Simulation summary

Co5Rh (P-62m, hexagonal) by DFT (PBEsol) -> magnetization M 1.49 μB/atom
ClCsGeO6 (P312, trigonal), -1.6% [11-20] uniaxial strain by MACE-MPA-0 (machine-learned potential) -> ΔE vs. the undeformed cell -2.894 meV/atom, applied uniaxial stress (σ > 0 for tension) 0.493 GPa
Al2BaNbO6 (I-42m, tetragonal), at 4 GPa by DFT (PBEsol) -> V/N 10.3 Å^3/atom
AlIrLu (P-62m, hexagonal), under biaxial strain of -3.6% in the (0001) plane by DFT (PBEsol) -> minimum optical phonon frequency ω_min at the Γ point (imaginary modes negative) 79.36 cm^-1
CuFeSi (P63/mmc, hexagonal) by DFT (PBEsol) (remark: not the ground state) -> formation energy -0.16 eV/atom
C2CaF6O6S2 (R-3, rhombohedral), under biaxial strain of -2.4% in the (0001) plane by r2SCAN+D3(BJ) (remark: doubtful: the pseudopotential, basis or grid may have caused an error) -> V/N 14.0 Å^3/atom
CoMn7 (Fm-3m) by hybrid DFT (HSE06) (remark: not the ground state; doubtful) -> calculated bandgap 0.00 eV
β-caesium chloride by WC -> polycrystalline shear modulus in the Voigt-Reuss-Hill approximation 6.53 GPa, modulus of elasticity (Hill average) 16.93 GPa, elastic constant C11 31.77 GPa, elastic constant C12 4.95 GPa, elastic constant C44 3.85 GPa; vs expt.: CsCl (CsCl structure, Pm-3m): Young's modulus 25.17 GPa (polycrystal, 298 K, Voigt-Reuss-Hill average of single-crystal constants, from single-crystal elastic constants); CsCl (cubic, Pm-3m): shear modulus 10 GPa (293 K, polycrystal average from single-crystal data)
FeCu2Co2Pt4 (Cm) by DFT-LDA -> DOS near EF (about ±0.2 eV) 0.995 states/eV per atom, spin polarization P close to the Fermi level -58.15 %, largest local spin magnetic moment μ_spin 2.862 μB
tungstic oxide (R-3c, rhombohedral) by DFT (r2SCAN) -> bulk modulus K 52 GPa; vs expt.: WO3 (P21/c): bulk modulus 27 GPa
WGe2 (P6222) by DFT (r2SCAN) -> elastic constant C33 376.4 GPa, elastic constant C44 105.2 GPa, polycrystalline Poisson's ratio ν (Hill average) 0.258, polycrystalline longitudinal elastic wave velocity vl 5.255 km/s, polycrystalline transverse sound velocity 3.003 km/s, θD from elastic constants 402.2 K
hexagonal boron nitride, +1% [1-100] uniaxial strain by r2SCAN+rVV10 (remark: doubtful) -> hole conductivity effective mass (directional harmonic mean) 1.011 mₑ
ordered GaSe0.625S0.375 (P3m1, trigonal) by PBEsol+D3(BJ) -> V/N 22.2 Å^3/atom
CoMn (Pnma, orthorhombic) by PBEsol+DMFT -> max. long-lived d moment (PM state) 0.469 μB, maximum equal-time d-shell moment 2.119 μB, quasi-particle mass in units of the bare band mass 1.549
Ti3Pd4 (I4/mmm) by EAM (force field) (remark: without LO-TO splitting) -> highest phonon wavenumber at q = 0 (without LO–TO splitting) 255 cm^-1
cesium trichlorovanadate(II) (P63/mmc, hexagonal) by DFT (PBEsol) -> largest local spin magnetic moment μ_spin 1.897 μB; vs expt.: ordered moment 1.97 μB (for V, neutron diffraction)
P3Sc2Ti (P-3m1, trigonal) by MACE-MPA-0 (machine-learned potential) -> V/N 17.3 Å^3/atom
HfMnC (P-62m) by DFT-LDA (remark: doubtful: it includes the strain energy of another functional's geometry) -> formation energy -0.46 eV/atom
C4MoTi2Zr2 (Cm, monoclinic), under biaxial strain of -4.5% in the (001) plane by MS-PBEl -> DOS near EF (about ±0.2 eV) 0.438 states/eV per atom
C2Mn6O (P-421m, tetragonal) by hybrid DFT (HSE06) -> calculated bandgap 0.00 eV
carbon bisulfide (Cmce, orthorhombic), at 3 GPa by PBEsol+D3 -> calculated lowest direct bandgap 2.273 eV
ordered Ge0.875Si0.125 (Cm, monoclinic), +1.5% [100] uniaxial strain by DFT (PBEsol) (remark: doubtful: the gap is so narrow that the bands may be crossed or inverted) -> calculated bandgap 0.08 eV
CMoSiTi (R3m, rhombohedral), at 6 GPa by DFT (r2SCAN) -> lattice parameter a 3.036 Å, unit-cell parameter c 19.02 Å, calculated density 6.032 g/cm³, mean nearest-neighbor separation 2.228 Å, distance from molybdenum to the closest atom in its first coordination shell 2.108 Å, maximum first-shell bond length around molybdenum 2.108 Å
Bi2NiTi6 (P-62m, hexagonal) by BEEF-vdW -> V/N 18.6 Å^3/atom
MoCr2InB4 (Pmmm) by DFT (r2SCAN) -> V/N 10.0 Å^3/atom
AgAuInPd2 (R3m, rhombohedral) by MACE-MPA-0 (machine-learned potential) (remark: without LO-TO splitting) -> highest phonon wavenumber at q = 0 (without LO–TO splitting) 175 cm^-1
ordered Hf0.5Zr0.5Cr2 (P-3m1, trigonal) by DFT (r2SCAN) -> formation energy 0.15 eV/atom
B6Hf2Ta (P6/mmm, hexagonal) by PET-MAD-S 1.6 (machine-learned potential) -> formation energy -0.98 eV/atom
HgP2 (P63/mmc) by HSE06+D3 -> lattice parameter a 3.247 Å, unit-cell parameter c 14.87 Å, calculated density 6.422 g/cm³, mean nearest-neighbor separation 2.571 Å, distance from mercury to the closest atom in its first coordination shell 3.247 Å, maximum first-shell bond length around mercury 3.632 Å
AgCo (R-3m, rhombohedral), spin-paired calculation by rSCAN -> DOS near EF (about ±0.4 eV) 1.970 states/eV per atom
SrLi2SiTe4 (I222) by PET-MAD-S 1.6 (machine-learned potential) -> polycrystalline shear modulus in the Voigt-Reuss-Hill approximation 15.15 GPa, modulus of elasticity (Hill average) 38.81 GPa, polycrystalline Poisson's ratio ν (Hill average) 0.281, polycrystalline longitudinal elastic wave velocity vl 3.340 km/s, polycrystalline transverse sound velocity 1.845 km/s, θD from elastic constants 197.3 K
In2Ga3P5 (Imm2), +0.8% biaxial strain in the (100) plane by DFT (PBEsol) -> electron band mass 0.08 mₑ